DFT results

compound; symmetry; case; method; remark; result; experimental value
GeZrO4; P21/c; -; MACE-MPA-0 (machine-learned potential); -; volume per atom 11.4 Å3/atom; GeZrO4 (I41/a): volume 10.41 Å³/atom (diffraction)
ordered Si1.5Ge0.5C; P3m1; -; PBE; -; volume per atom 13.1 Å3/atom; -
RuRh2Co2; I4/mmm; -; r2SCAN+rVV10; -; magnetic moment 0.90 μB per atom; -
antifluorite disodium selenide; Fm-3m; ε_[001] = +1%, uniaxial; PBE; without LO-TO splitting; ω_max(Γ) 179 cm-1; -
Fe3MnNi5Pt3; Pmmm; -; LDA; doubtful: it includes the strain energy of another functional's geometry; formation energy from the elements -0.07 eV/atom; -
rocksalt lanthanum monosulphide; Fm-3m; -; r2SCAN; -; volume per atom 25.5 Å3/atom; volume 25.08 Å³/atom (diffraction)
niobium(IV) selenide; -; 2D sheet, constrained to the MoSe2 lattice; revPBE; -; workfunction 5.29 eV; -
Li2CuW2O8; P-1; -; r2SCAN; -; largest single-site spin moment (m_max) 0.668 Bohr magnetons; ordered moment 0.65 μB (for Cu, 1.5 K, neutron powder diffraction)
Ba2O6TiZr; Pmm2; under biaxial strain of -1.5% in the (001) plane; PBE; -; "E_strained − E_unstrained 6.337 meV per atom; average in-plane normal stress (+ tensile, − compressive) -4.525 GPa"; -
ordered Ta0.25Nb0.75Se2; P2/m; ε_[100] = +0.75%, uniaxial; LDA; -; electronic DOS in a window of about ±0.4 eV centered on the Fermi energy 0.632 states/eV per atom; -
CrO2Pd; C2/m; ε_[010] = +3%, uniaxial; LDA; -; volume per atom 10.5 Å3/atom; -
CdPbSSe; P3m1; ε = +1% along [11-20], all other strain components zero; PBEsol; doubtful; electron effective mass m* 0.27 mₑ; -
ordered AlP0.5Sb0.5; R3m; under biaxial strain of -0.5% in the (0001) plane; PBE; without LO-TO splitting; ω_max(Γ) 406 cm-1; -
beta-germanium(IV) bromide; -; at 2 GPa; rev-vdW-DF2; -; computed direct gap Eg,dir 2.551 eV; -
MgO8W2Zn; P2; -; HSE06@PBE; -; computed band gap Eg 4.94 eV; -
Al2Eu3Ge4O14; P321; -; PBE+U; -; largest single-site spin moment (m_max) 6.730 Bohr magnetons; -
ordered Cd0.5Zn0.5S; P3m1; under biaxial strain of +1% in the (0001) plane; PBEsol; -; strain perpendicular to the (0001) plane -0.743 %; -
MoNbW; P3m1; under biaxial strain of -2% in the (0001) plane; PBEsol; -; strain perpendicular to the (0001) plane 2.397 %; -
HfO6SnSr2; P4/mmm; at 3 GPa; LDA; -; dilatation ΔV/V -1.567 %; -
AgAu4La2Pb; R-3m; under biaxial strain of -1% in the (10-10) plane; PBE; -; strain perpendicular to the (10-10) plane 1.476 %; -
NiSi2Ti; P4/mmm; under biaxial strain of +2% in the (001) plane; PET-OMat-S (machine-learned potential); -; volume per atom 13.1 Å3/atom; -
In5N6Sc; Cm; -; PBEsol; -; "theoretical density 6.411 g cm⁻³; mean distance to the closest neighbouring atom 2.131 Å; a 12.84 Å; b-axis lattice constant 3.528 Å; lattice parameter c 8.303 Å; lattice angle β of the conventional cell 104.5 °"; -
Ni3Au; Imm2; +1.5% biaxial strain in the (010) plane; LDA; -; "electronic DOS in a window of about ±0.2 eV centered on the Fermi energy 1.802 states/eV per atom; Fermi-surface average of vF 1.633 10⁵ m/s; electron spin polarization in an energy window around EF -76.28 %; largest single-site spin moment (m_max) 0.536 Bohr magnetons"; -
C7Si6Sn; R3m; ε_[0001] = -2.25%, uniaxial; PET-MAD-S 1.6+D3(BJ) (machine-learned potential); -; volume per atom 10.9 Å3/atom; -